formula, space group, method, r2SCAN gap without the coupling [eV], lab value
monoclinic C13H12O6, "P21, No. 4", DFT (r2SCAN), 4.18, -
rhombohedral AgCa3Te8Y3, "R-3m, No. 166", DFT (r2SCAN), 0.09, -
tetragonal CuFSeSn, "P4/nmm, No. 129", DFT (r2SCAN), 0.79, -
triclinic Cl8CsH2Sb, "P-1, No. 2", DFT (r2SCAN), 2.48, -
monoclinic AlBr2Cl2Cu, "C2, No. 5", DFT (r2SCAN), 3.06, "AlBr2Cl2Cu (alloy, P-42c): optical gap 4.39 eV (diffuse reflectance onset)"
monoclinic AuScSrTe3, "P21/m, No. 11", DFT (r2SCAN), 0.33, -
rhombohedral AsCd4P2Rb, "R-3m, No. 166", DFT (r2SCAN), 0.29, -
rhombohedral K6O6Te, "R-3, No. 148", DFT (r2SCAN), 2.35, -
monoclinic P5Rb3S18Zr2, "Cc, No. 9", DFT (r2SCAN), 2.22, -
Cs3Sb2Br3Cl6, P-3m1, DFT (r2SCAN), 2.27, -
triclinic N5Na3Si3, "P-1, No. 2", DFT (r2SCAN), 3.47, -
triclinic RbS2SeSn, "P-1, No. 2", DFT (r2SCAN), 1.55, -
triclinic Rb2S7Sb4, "P-1, No. 2", DFT (r2SCAN), 2.26, -
trigonal As2Fr2S6Sn, "P-3m1, No. 164", DFT (r2SCAN), 0.62, -
monoclinic Ag2BaS2SiTe2, "C2, No. 5", DFT (r2SCAN), 0.88, -
triclinic Ga2STe3Zn, "P1, No. 1", DFT (r2SCAN), 1.47, -
TiP2Se6, R3, DFT (r2SCAN), 1.32, -
orthorhombic Bi2Sr2Zn, "Cmc21, No. 36", DFT (r2SCAN), 0.31, -
orthorhombic KHgI3·H2O, "Pna21, No. 33", DFT (r2SCAN), 2.08, -
RaSnTeO6, P312, DFT (r2SCAN), 3.31, -
rhombohedral Cs2HgRb2Sb2, "R-3m, No. 166", DFT (r2SCAN), 1.11, -
rhombohedral O12TeY6, "R-3, No. 148", DFT (r2SCAN), 3.69, -
Sr2(CN2)I2, C2/m, DFT (r2SCAN), 4.51, -
triclinic C10H28Cl4P4Si, "P-1, No. 2", DFT (r2SCAN), 3.79, -